Computed values

formula & symmetry & theory & remark & formation enthalpy [eV per atom] & observed \\
\hline
Th3P4-type Nd$_{3}$Te$_{4}$ & - & PBEsol & - & -1.46 & - \\
gamma-CsPbI$_{3}$ & - & BLYP & - & -1.10 & formation enthalpy = -538.9 kJ/mol (solution calorimetry in DMSO) \\
MnBr$_{2}$ & P-3m1 & r²SCAN+D4 & - & -1.25 & formation enthalpy = -379 kJ/mol, or -1.31 eV/atom (trigonal, 298 K) \\
EuSe$_{2}$ & I4/mcm & HSE06+D3 & - & -1.61 & - \\
FeTe$_{2}$O$_{5}$Br & P2$_{1}$/c & HSE06+D3 & D3 may have made this false & -1.12 & - \\
Ni3Sn-type LaAl3 & P63/mmc & optB86b-vdW & - & -0.46 & formation enthalpy = -176 kJ/mol (powder, direct calorimetry) \\
HoAu$_{2}$ & I4/mmm & HSE06+D3 & - & -0.93 & - \\
eitelite Na$_{2}$Mg(CO$_{3}$)$_{2}$ & - & revPBE+D3 & - & -1.88 & - \\
B2 ZrIr & - & PET-OMATPES (a learned potential that was trained on r²SCAN), at its own relaxed structure and not DFT's & - & -0.87 & - \\
NaMnF$_{3}$ & Pnma & r²SCANh & - & -3.03 & - \\
rock-salt TiC & Fm-3m & vdW-DF-cx & - & -0.97 & formation enthalpy = -43.9 kcal/mol (cubic face-centered) \\
ZrCl$_{4}$ & P2/c & PBE & - & -1.86 & formation enthalpy = -2.036 eV/atom (298 K) \\
tetragonal CsAuI3 perovskite & I4/mmm & PBEsol & - & -0.71 & - \\
Ba4Au3Ge20 & Pm-3n & r²SCAN+D3 & - & -0.37 & - \\
spinel CdIn$_{2}$O$_{4}$ & Fd-3m & vdW-DF2 & - & -1.60 & - \\
perovskite KCuF3 & I4/mcm & PBE & - & -2.09 & - \\
Th$_{2}$S$_{3}$ & Pnma & HSE06+D3 & - & -2.27 & formation enthalpy = -262 kcal/mol, or -2.272 eV/atom (298 K) \\
K2Hg(CN)4 & Fd-3m & r²SCANh & - & -0.01 & formation enthalpy = -32.2 kJ/mol, or -0.0303 eV/atom \\
full-Heusler Ni$_{2}$TiSn & - & r2SCAN & - & -0.43 & formation enthalpy = -187 kJ/mol (298 K, direct reaction calorimetry) \\
RbH$_{2}$PO$_{4}$ & I-42d & revPBE+D3 & - & -1.80 & formation enthalpy = -1569.7 kJ/mol, or -2.0336 eV/atom (298 K) \\
LaCoGe$_{3}$ & I4mm & vdW-DF-cx & - & -0.68 & - \\
rhombohedral BiFeO$_{3}$ & - & PBE+D3 & - & -1.28 & - \\
2H-MoSe$_{2}$ & - & PBE & - & -0.68 & formation enthalpy = -234.2 kJ/mol, or -0.8091 eV/atom (powder, 298.15 K, fluorine-combustion calorimetry) \\
tetragonal WB & - & r²SCAN, corrected for spin-orbit coupling & - & -0.36 & formation enthalpy = -63 kJ/mol (α, tetragonal Bg α-MoB-type, 298 K) \\